Computed values

half-Heusler ScNiSb [F-43m], at 2.5 GPa / hybrid DFT (HSE06) / calculated smallest direct gap 1.663 eV
Cu, +2% uniaxial strain along [111] / DFT (r2SCAN) / basal-plane ρλ 6.612 10⁻¹⁶ Ω m² / ρλ figure of merit for c-axis transport 6.677 10⁻¹⁶ Ω m² / E(ε) − E(0) 2.587 meV per atom / longitudinal stress in uniaxial tension (+) or compression (−) 3.967 GPa
BaMg2Sb2 [P-3m1] / PBE+D3 / average volume per atom 32 Å3/atom; vs measured: volume = 31.92 Å³/atom (diffraction)
antifluorite Li2Se [Fm-3m], +1.5% biaxial strain in the (001) plane, other dimensions held / DFT (LDA) / electron effective mass m* 0.37 m₀
β-MgPd3 [Pm-3m] / DFT-PBEsol (remark: without LO-TO splitting) / highest Γ-point phonon frequency 267 1/cm
half-Heusler HfNiSi, at 2 GPa / DFT-PBE / average volume per atom 16 Å3/atom
Ba2MgS6W [Fm-3m, cubic] / DFT-PBEsol / lowest zone-center optical phonon frequency (negative if imaginary) -88.04 1/cm
w-BN [P6_3mc, hexagonal] / HSE06@PBE / calculated smallest direct gap 9.991 eV; vs measured: BN (hexagonal (h-BN), P63/mmc): smallest direct gap = 6.45 eV (film, doped, 300 K, photocurrent excitation spectroscopy)
delta-H2Ti [Fm-3m, cubic], +2% biaxial strain in the (001) plane / DFT (r2SCAN) / average volume per atom 7 Å3/atom; vs measured: unstrained H2Ti (Fm-3m): volume = 7.25 Å³/atom (diffraction)
NiRu [R-3m, rhombohedral] / DFT (r2SCAN) / electronic density of states near the Fermi level (within about 0.2 eV) 1.184 states/eV per atom / mean carrier speed at the Fermi energy 4.064 10⁵ m/s / isotropically averaged Drude plasma energy 7.710 eV / intraband plasma frequency ωp (E ∥ ab) 8.090 eV / ωp ∥ c 6.889 eV / direction-averaged ρλ 4.707 10⁻¹⁶ Ω m²
Mo, at 10 GPa / PET-MAD-S 1.6 (machine-learned potential) / average volume per atom 15 Å3/atom; vs measured: Mo (Im-3m) at ambient pressure: volume = 15.59 Å³/atom (diffraction)
zinc-blende SZn, -1.6% uniaxial strain along [111] / DFT-PBEsol / lowest zone-center optical phonon frequency (negative if imaginary) 284.6 1/cm / mean κ_lat (T = 300 K) 44.35 W m⁻¹ K⁻¹ / lattice thermal conductivity perpendicular to the c axis at 300 K 45.17 W m⁻¹ K⁻¹ / c-axis lattice thermal conductivity at 300 K 42.70 W m⁻¹ K⁻¹ / average κL at 300 K (isotopically pure) 51.92 W m⁻¹ K⁻¹; vs measured: unstrained SZn (zincblende, F-43m): thermal conductivity = 26.4 W/(m K) (273 K, natural mineral), thermal conductivity = 0.264 W/(cm K), or 26.4 W/(m K) (273 K), thermal conductivity = 0.26 W/(cm K) (300 K)
Rb [Im-3m], at 3 GPa / DFT-PBE / average volume per atom 55 Å3/atom; vs measured: Rb (Im-3m) at ambient pressure: volume = 88.56 Å³/atom (90 K, diffraction)
CdHgSSe [P3m1, trigonal] / WC / isotropic shear modulus μ (Hill approximation) 12.49 GPa / VRH Young's modulus 35.00 GPa / elastic constant C11 77.42 GPa / elastic constant C12 54.10 GPa / elastic constant C13 45.06 GPa / elastic constant C33 84.40 GPa
AsB2N [P-4m2, tetragonal], +3% uniaxial strain along [110] / GFN1-xTB (tight binding) / E(ε) − E(0) 8.793 meV per atom / longitudinal stress in uniaxial tension (+) or compression (−) 9.905 GPa
AlGa2P3 [I-4m2, tetragonal] / DFT-PBEsol / average volume per atom 20 Å3/atom
GeMoSi [Fdd2, orthorhombic] / PET-OMat-S (machine-learned potential) / isotropic shear modulus μ (Hill approximation) 86.76 GPa / VRH Young's modulus 222.4 GPa / Hill-averaged Poisson ratio 0.282 / aggregate compressional wave velocity VP 6.173 km/s / vt (polycrystal) 3.402 km/s / Debye temperature ΘD from the average sound velocity 462.7 K
antifluorite Rb2Te [Fm-3m] / DFT-PBE / average volume per atom 53 Å3/atom
Al2RuTa [I4/mmm, tetragonal] / DFT-PBEsol / Debye temperature ΘD from the average sound velocity 325.2 K
AlB2N2P [P3m1, trigonal], -0.75% biaxial strain in the (0001) plane / PBE0 / calculated smallest direct gap 3.181 eV
γ-AlTi / DFT (r2SCAN) / electronic density of states near the Fermi level (within about 0.2 eV) 0.795 states/eV per atom / mean carrier speed at the Fermi energy 4.096 10⁵ m/s / isotropically averaged Drude plasma energy 4.983 eV / intraband plasma frequency ωp (E ∥ ab) 5.175 eV / ωp ∥ c 4.577 eV / direction-averaged ρλ 9.152 10⁻¹⁶ Ω m²
C2TiV [P4/mmm, tetragonal] / DFT-PBEsol / electronic density of states near the Fermi level (within about 0.2 eV) 0.413 states/eV per atom / mean carrier speed at the Fermi energy 4.433 10⁵ m/s / isotropic shear modulus μ (Hill approximation) 216.8 GPa / VRH Young's modulus 522.9 GPa / elastic constant C11 573.9 GPa / elastic constant C12 189.2 GPa
Ta3HfC4 [P4/mmm] / DFT-PBEsol / electronic density of states near the Fermi level (within about 0.2 eV) 0.308 states/eV per atom / isotropic shear modulus μ (Hill approximation) 219.3 GPa / VRH Young's modulus 536.2 GPa / elastic constant C11 596.5 GPa / elastic constant C12 234.0 GPa / elastic constant C13 137.1 GPa
PtRuW2 [Pmm2, orthorhombic] / DFT (r2SCAN) / average volume per atom 15 Å3/atom
GaN2Sc [R-3m, rhombohedral] / PET-OMAD-S (machine-learned potential) / mean κ_lat (T = 300 K) 10.98 W m⁻¹ K⁻¹ / lattice thermal conductivity perpendicular to the c axis at 300 K 11.58 W m⁻¹ K⁻¹ / c-axis lattice thermal conductivity at 300 K 9.765 W m⁻¹ K⁻¹ / average κL at 300 K (isotopically pure) 11.04 W m⁻¹ K⁻¹
Al4AsP3 [R3m, rhombohedral] / DFT-PBE / electron effective mass m* 0.34 m₀
CMoV [P3m1, trigonal] / DFT (r2SCAN) / average volume per atom 12 Å3/atom
B1 HfN, +1.2% biaxial strain in the (110) plane / DFT-PBEsol / ρ(300 K) 12 μΩ cm; vs measured: unstrained HfN (Fm-3m): resistivity = 33 μΩ cm (295 K, handbook value)
CNNbV [P3m1, trigonal] / DFT (r2SCAN) / average volume per atom 10 Å3/atom
GaP, -2% biaxial strain in the (111) plane / hybrid DFT (HSE06) / calculated smallest direct gap 3.015 eV; vs measured: unstrained GaP (F-43m): smallest direct gap = 2.78 eV (298 K, at zone centre)
CaMg2Sb2 [P-3m1, trigonal], -1.5% biaxial strain in the (0001) plane / DFT-PBEsol / average volume per atom 27 Å3/atom; vs measured: unstrained CaMg2Sb2 (P-3m1): volume = 28.51 Å³/atom (diffraction)
cubic CdSe [F-43m, cubic] / WC / directional harmonic mean hole mass ⟨1/mh*⟩⁻¹ 0.124 m₀; vs measured: CdSe (P63mc): hole mass = 0.6 m_e (density-of-states)